DFT results

We ran HSE06 on tetragonal Cr₂CuO₄ (I4₁/amd) and found that its volume per atom is 10.1 A^3/atom. In the lab, it shows a volume of 10.10 Å³/atom (293 K, diffraction).
We ran r2SCAN on MnCo (Pm-3m) and found that its volume per atom is 11.5 A^3/atom.
We ran HSE06 on orthorhombic AsPSnZn (I2₁2₁2₁) and found that its volume per atom is 24.1 A^3/atom.
When tetragonal GeN₂Th₂ (I4/mmm) is calculated with r2SCAN, the volume per atom is 21.5 A^3/atom.
When SiTe (Cmc21) is calculated with r²SCAN+rVV10, the volume per atom is 28.7 A^3/atom.
We ran r2SCAN on monoclinic CrP₄ (C2/c) and found that its volume per atom is 15.5 A^3/atom.
When tetragonal HfNTa (P4/nmm) is calculated with r2SCAN, the volume per atom is 14.1 A^3/atom.
When Ta2Te3 (C2/m) is calculated with optB86b-vdW, the volume per atom is 26.2 A^3/atom. In the lab, it shows a volume of 25.83 Å³/atom (diffraction).